Within GGA-PBEsol, SnGe [C2/m] is found to have a lattice constant a of 6.178 Å, a unit-cell parameter b of 5.544 Å, a lattice constant c of 5.968 Å, a crystallographic density D$_{x}$ of 7.041 g/cm³, a mean NN distance of 2.735 Å and a conventional unit cell angle β of 118.0 degrees.
hexagonal Ge2Sb2Te5 [P-3m1] (-1.6% biaxial strain in the (0001) plane) was studied in rVV10, where its mean atomic volume equals 31.1 Å³/atom.
AlGaHfMoO$_{8}$ [Cm] (-2.4% biaxial strain in the (010) plane) was studied in r2SCAN meta-GGA (remark: doubtful), where its electron band mass equals 1.47 mₑ.
W3Al [Immm] (+2.4% uniaxial strain along [001]) was studied in GGA-PBE, where its mean atomic volume equals 16.0 Å³/atom.
VPb$_{3}$ [Pm$\bar{3}$n] was studied in SevenNet-l3i5 (machine-learned potential), where its lowest q = 0 optical phonon frequency ν$_{opt}$ (minus sign if imaginary) equals -32.54 cm⁻¹.
Within PET-OMAD-S (machine-learned potential), B2 YAu is found to have a mean atomic volume of 22.3 Å³/atom. In experiments on it, the volume is 22.54 Å³/atom (diffraction).
Within GGA-PBE, Pt$_{2}$SSe [P$\bar{6}$m2] (on the lattice of Ni2SSe) is found to have a lowest q = 0 optical phonon frequency ν$_{opt}$ (minus sign if imaginary) of 82.76 cm⁻¹.
21R-carborundum was studied in Vashishta (force field), where its mean atomic volume equals 10.3 Å³/atom. In experiments on SiC (P3m1), the volume is 10.33 Å³/atom (diffraction).
double perovskite Ba$_{2}$CaTeO$_{6}$ was studied in PET-OMat-S+D3(BJ) (machine-learned potential), where its mean atomic volume equals 15.0 Å³/atom.
Within GGA-PBEsol, Li$_{2}$GeWSe$_{6}$ [R3] is found to have a formation energy from the elements of -0.45 eV atom⁻¹.
Cr$_{5}$P$_{4}$I$_{4}$ [P3m1] (+2% biaxial strain in the (0001) plane) was studied in GGA-PBEsol, where its lattice constant a equals 7.428 Å, its lattice constant c equals 5.781 Å, its crystallographic density D$_{x}$ equals 5.360 g/cm³, its mean NN distance equals 2.464 Å, its shortest Cr–X distance (X in the first shell) equals 2.325 Å and its distance from chromium to the furthest atom in its first coordination sphere equals 2.754 Å.
Within SCAN, BaYAgCuO$_{5}$ [P4mm] (+1% biaxial strain in the (001) plane) is found to have an electron spin polarization in an energy window around E$_{F}$ of -18.57 % and a largest atomic spin magnetic moment of 0.347 Bohr magnetons.